When Lu2Si2O7 (C2/m) at ambient pressure is measured, the volume is 12.51 Å³/atom (293 K, diffraction). When Lu2Si2O7 (C2/m) (at 4 GPa) is calculated with PBE0-1/3, the mean atomic volume is 12 Å³ per atom.
We ran DFT-PBEsol on CdZnGeSiAs4 (I-4, No. 82) and found that its longitudinal acoustic velocity (polycrystalline average) is 4.562 km s⁻¹, its isotropic aggregate V_S is 2.457 km s⁻¹ and its elastic Debye temperature θ_D is 286.8 K.
When VTlK2Se4 (I-42m, No. 121) is calculated with DFT-r2SCAN, the total (electronic + ionic) dielectric constant is 13.
We ran DFT-r2SCAN on CdZnBa2 (P4/mmm, No. 123) and found that its phonon-limited in-plane resistivity ρ_ab at 300 K is 28.77 micro-ohm cm, its phonon-limited electrical resistivity ρ_c at 300 K is 27.62 micro-ohm cm, its λ_e-ph is 0.516 and its electron mean free path λ (300 K) is 5.629 nm.
Measurements on BaO (Fm-3m) find a highest zone-centre phonon of 146 cm⁻¹ (infrared TO mode). We ran DFT-PBEsol on rocksalt BaO (remark: without LO-TO splitting) and found that its highest optical phonon frequency at Γ is 78 cm^-1.
We ran DFT-PBEsol on YLa2K3Te6 (C2/m, No. 12) and found that its mean separation ⟨d⟩ between lanthanum and its 6 closest neighbors is 3.197 Å and its mean separation ⟨d⟩ between yttrium and its 6 closest neighbors is 3.089 Å.
We ran DFT-r2SCAN on AlMgBa (I4/mmm, No. 139) (under uniaxial strain of -1% in the [110] direction) and found that its lattice constant a is 4.848 Å, its length of lattice vector c is 16.29 Å, its density is 3.274 g/cm³, its average distance from each atom to its closest neighbor is 3.133 Å, its d_min(Ba–first shell) is 3.636 Å and its longest Ba–neighbour distance in the first coordination sphere is 4.255 Å.
When Al3Si2N3O4 (I-4m2, No. 119) is calculated with DFT-r2SCAN, the density is 3.815 g/cm³, the average distance from each atom to its closest neighbor is 1.817 Å, the lattice constant a is 3.518 Å, the length of lattice vector c is 17.10 Å and the d_avg (Al site to first-shell neighbours) is 2.399 Å.
We ran HISS on Co2PtNi (I4/mmm) (-1% biaxial strain in the (100) plane) and found that its electronic density of states near the Fermi level (within about 0.2 eV) is 0.416 states/eV per atom, its spin polarisation near the Fermi level is -54.94 %, its largest atomic spin magnetic moment is 2.459 μ_B, its E(ε) − E(0) is 1.179 meV atom⁻¹ and its mean in-plane stress (negative in compression) is -1.315 GPa.
We ran r²SCAN+D3(BJ) on PtSSe (R-3m, No. 166) and found that its mean atomic volume is 20 Å³ per atom.
We ran r²SCAN+D3(BJ)-ATM on CdAg2I4 (P-42m, No. 111) and found that its directionally averaged hole effective mass (harmonic mean) is 0.635 m_e.
When unstrained NaRbS (P4/nmm) is measured, the volume is 27.78 Å³/atom (diffraction). We ran DFT-PBEsol on NaRbS (P4/nmm, No. 129) (under uniaxial strain of +0.5% in the [001] direction) and found that its mean atomic volume is 27 Å³ per atom.